Calculated properties

Cs2HgCl4 (caesium tetrachloromercurate) (P21/m) was studied in HSE06, where its theoretical E_gap equals 4.1 eV.
Within r2SCAN+U, OsVF6 (R-3) is found to have a maximum local magnetic moment of 2.01 μB, a saturation magnetization of 0.11 T and an abs((N_↑ − N_↓)/(N_↑ + N_↓)) at E_F of 100 %.
Within r2SCAN, Hf6Ir7Al16 (Fm-3m) is found to have a net spin moment of 0.0 Bohr magnetons per atom.
KNbO3 (Amm2) was studied in r2SCAN, where its atomic volume equals 13 Å3/atom. As measured, KNbO3 (Amm2) has a volume of 12.94 Å³/atom (diffraction).
Within r2SCAN, potassium beryllium tin telluride (K2BeSnTe4) (I-42m) (ISPIN = 1) is found to have a formation energy of -0.7 eV per atom.
Within r2SCAN, MoP2O7 (P21) is found to have a crystal density of 3.21 g/cm^3, a signed distance to the hull of all other phases (positive above) of 28 meV atom⁻¹ and a cohesive energy (E_coh) of 5.44 eV per atom.
TlCdI3 (thallium cadmium triiodide) (R3c) was studied in r2SCAN+rVV10, where its net spin moment equals 0.0 Bohr magnetons per atom.
Within r2SCAN+U+rVV10, MnMoI6 (P312) is found to have a maximum local magnetic moment of 4.48 μB, a saturation magnetization of 0.29 T, an abs((N_↑ − N_↓)/(N_↑ + N_↓)) at E_F of 100 % and an energetic preference for ferromagnetism over the lowest-lying alternative ordering of 38 meV per magnetic atom.